Computed values

Calculations on TiNbNi in #69 with DFT-HSE06 yield a calculated band-gap energy of 0.00 eV.

Calculations on YRu₂Ga₂C in #123 (keeping the YFe₂Ga₂C lattice) with DFT-HSE06 yield a calculated band-gap energy of 0.00 eV.

Calculations on TiGeO₄ in #119 with DFT-HSE06 yield a calculated band-gap energy of 4.11 eV.

Calculations on ordered Cd₀.₅Hg₀.₅Se in #122 with MGGAC yield a calculated band-gap energy of 0.96 eV.

With DFT-HSE06, we obtain for MoRh in #65 (keeping the VRh lattice) a calculated band-gap energy of 0.00 eV. Experimentally, unstrained MoRh (phase not stated) has a band gap of 0 eV (a metal, no gap).

Calculations on Na₂Pd₃Se₄ in #69 with HISS yield a calculated band-gap energy of 1.33 eV.

Calculations on Li₂CdSiSe₄ in #82 (-0.8% uniaxial strain parallel to [100]) with r2SCAN50 yield a calculated band-gap energy of 5.92 eV.

Calculations on Ca2OTe in P4/nmm with DFT (LDA) yield a calculated band-gap energy of 1.63 eV.

With DFT-HSE06, we obtain for MoRuHg in #107 (keeping the MoRuAu lattice) a calculated band-gap energy of 0.00 eV.

With DFT-HSE06, we obtain for AgCu₅ in #123 (at a pressure of 10 GPa) a calculated band-gap energy of 0.00 eV.

With DFT-HSE06, we obtain for beta-cristobalite silica in #122 (+2% uniaxial strain parallel to [110]) a calculated band-gap energy of 7.60 eV. Experiment gives unstrained SiO2 (phase not stated) a band gap of 9.0 eV (indirect).

Calculations on rhombohedral vanadium sesquioxide (+2% biaxial strain parallel to (11-20)) with DFT-PBEsol yield a calculated band-gap energy of 0.00 eV. When unstrained V2O3 (monoclinic, antiferromagnetic insulator, C2/c) is measured, the band gap is 0.75 eV (single crystal, optical conductivity).

With LDA (VWN), we obtain for MnPd₂In in #225 (at a pressure of 5 GPa) a calculated band-gap energy of 0.00 eV.

With DFT-HSE06, we obtain for HfTa2NbC4 in Pmm2 (on the lattice of HfTa2VC4) a calculated band-gap energy of 0.00 eV.

With MN12-SX, we obtain for InGa₅Sb₆ in #146 a calculated band-gap energy of 0.37 eV.

With DFT-HSE06, we obtain for CsLuSTe in #160 (keeping the CsLaSTe lattice) a calculated band-gap energy of 2.55 eV.

Calculations on WSSe in #164 with DD-r2SCANH yield a calculated band-gap energy of 1.33 eV. In experiments on WSSe (P3m1), the optical gap is 1.9 eV (film, 1 layer, 0 K, photoluminescence).

Calculations on ordered InAs₀.₄Sb₀.₆ in #44 with BEEF-vdW yield a calculated band-gap energy of 0.00 eV. In experiments on InAs0.4Sb0.6 (alloy, F-43m), the optical gap is 0.1 eV (298 K, approximate composition of gap minimum; may be raised by Moss-Burstein shift, optical absorption).

Calculations on CdHOBr in P63mc (+4.5% biaxial strain in the (0001) plane, other dimensions held) with DFT-HSE06 yield a calculated band-gap energy of 2.87 eV.

Calculations on AgAsF₄ in #123 with DFT-HSE06 yield a calculated band-gap energy of 3.21 eV.

With CAM-B3LYP, we obtain for Pb₂SnS₂Te in #164 (at a pressure of 6 GPa) (remark: doubtful: the run may have ended in a false, metastable or unconverged electronic or spin state) a calculated band-gap energy of 0.29 eV.

Calculations on HfZrCoNi in #38 ((001) plane strained biaxially by +2%, remaining dimensions unchanged) with DFT-HSE06 yield a calculated band-gap energy of 0.00 eV.

Calculations on Zn₂SCl₂ in #164 with LDA+U yield a calculated band-gap energy of 1.54 eV.

Calculations on HfVSe₃Te in #156 with HSE06+D3(BJ) yield a calculated band-gap energy of 0.00 eV.

With r2SCAN+D3(BJ), we obtain for SiAsS in #2 (-1.2% uniaxial strain parallel to [100]) a calculated band-gap energy of 1.54 eV.

With HSE06+D3(BJ), we obtain for CdI2-type hafnium diselenide (-2.4% uniaxial strain parallel to [11-20]) a calculated band-gap energy of 0.56 eV. In experiments on HfSe2 (P-3m1), the band gap is 1.13 eV (n-type).

Calculations on BeO in P42/mnm (at 5 GPa) with DFT-r2SCAN yield a calculated band-gap energy of 8.27 eV. As measured, BeO (wurtzite, P63mc) at ambient pressure has a band gap of 10.6 eV.

With r2SCAN+SOC, we obtain for scheelite calcium tungstate (under +1.5% shear between [001] and [110]) a calculated band-gap energy of 4.56 eV.

With DFT-HSE06, we obtain for ordered AlP₀.₅Sb₀.₅ in #115 (+1% biaxial strain parallel to (110)) a calculated band-gap energy of 1.18 eV.

Calculations on tetragonal PbTiO3 in P4mm with DD-RSH-CAM yield a calculated band-gap energy of 4.07 eV.

Calculations on Ta₂MoPd in #225 with DFT-HSE06 yield a calculated band-gap energy of 0.00 eV.

Calculations on ordered Cs₀.₅K₀.₅HS in #6 (-1% biaxial strain parallel to (100)) with DFT-HSE06 yield a calculated band-gap energy of 4.08 eV.